Calculated properties

trigonal MgCdTe2 [P3m1] by GGA-PBE -> volume 35 Å³/atom
trigonal InSc2N3 [P-3m1], -2% biaxial strain parallel to (10-10) by PET-OMAD-S (machine-learned potential) -> volume 11 Å³/atom
monoclinic TaLaMg2O6 [C2/m] by GGA-PBEsol -> volume 13 Å³/atom
chalcopyrite copper aluminum disulfide by GGA-PBEsol -> volume 18 Å³/atom [experiment: volume 18.38 Å³/atom (diffraction)]
cubic osmium monosilicide [Pm-3m] by PET-OMAD-S (machine-learned potential) -> volume 13 Å³/atom [experiment: OsSi (P213): volume 13.22 Å³/atom (diffraction)]
rhombohedral CuAgCl2 [R3m], external pressure of 6 GPa by GGA-PBEsol -> volume 19 Å³/atom
tetragonal PbPt6Sb [P4/mmm], ε_[110] = -1.5%, uniaxial by GGA-PBE -> volume 17 Å³/atom
tetragonal AlInYN3 [P4mm] by GGA-PBEsol -> volume 12 Å³/atom